Simulation summary

Sr₂Sb₂O₂Se₃ in C2/m, no. 12; HSE; calculated least direct gap: 1.21 eV [lab value: Sr2Sb2O2Se3 (P21/c): optical gap = 1.72 eV (at an unstated temperature, by diffuse reflectance, on a powder)]
HgCrO₄ in Pmn2₁, no. 31; HSE; calculated least direct gap: 3.46 eV
KCdI in P4/nmm; HSE; calculated least direct gap: 3.17 eV; density: 2.74 g/cm³; energy above competing phases: 342 meV/atom
PbSnO₃ in R3c, no. 161; HSE; calculated least direct gap: 3.61 eV [lab value: PbSnO3 (Fd-3m): band gap = 2.8 eV (powder, UV-vis diffuse reflectance)]
Hg2SnBr6 in C2/m; HSE; calculated least direct gap: 2.24 eV; calculated band gap with spin-orbit coupling: 2.07 eV
CaBiS₂I in C2/m, no. 12; HSE; calculated least direct gap: 2.46 eV
normal spinel Mg₂SnO₄; HSE; calculated least direct gap: 3.77 eV
Mg₃MoN₄ in I4̄3m, no. 217; r²SCAN; calculated least direct gap: 1.30 eV
CdCl in C2/m, no. 12; HSE; calculated least direct gap: 3.02 eV
Bi₂ZnTiO₆ in R3, no. 146; HSE; calculated least direct gap: 4.17 eV
Ba₂TcO₄(CN) in Cm, no. 8; r²SCAN+rVV10; calculated least direct gap: 0.89 eV
Li₄SrP₂ in R3̄m, no. 166; HSE; calculated least direct gap: 2.48 eV; density: 2.39 g/cm³; energy above competing phases: -14 meV/atom
CsGaCl4 in I41/a; HSE; calculated least direct gap: 6.06 eV
tetragonal BiOBr; HSE; calculated least direct gap: 3.42 eV [lab value: smallest direct gap = 3.0 eV (293 K, optical absorption)]
Ca4LaO(BO3)3 in Cm; HSE; calculated least direct gap: 6.06 eV
GeSbAs in Pnma, no. 62; HSE; calculated least direct gap: 0.46 eV
AgBiSBr₂ in Cmcm, no. 63; HSE; calculated least direct gap: 1.34 eV
K₂SnI₆ in I4/m, no. 87; HSE; calculated least direct gap: 1.46 eV; calculated band gap with spin-orbit coupling: 1.20 eV
Lu₃GaZr₂F₂₀ in P1, no. 1; HSE; calculated least direct gap: 8.29 eV
Cr₂S₃ in R3̄c, no. 167; r²SCAN; calculated least direct gap: 1.00 eV [lab value: Cr2S3 (R-3): band gap = 0.98 eV (powder, UV-Vis absorption)]
LiLaSbH in P3m1, no. 156; r²SCAN; calculated least direct gap: 1.44 eV
NaGaOSe in P6₃/m, no. 176; r²SCAN; calculated least direct gap: 3.13 eV
NaCu₃Te₂ in C2/m, no. 12; HSE; calculated least direct gap: 0.88 eV
MgZnGeTe₃ in P3m1, no. 156; HSE; calculated least direct gap: 2.10 eV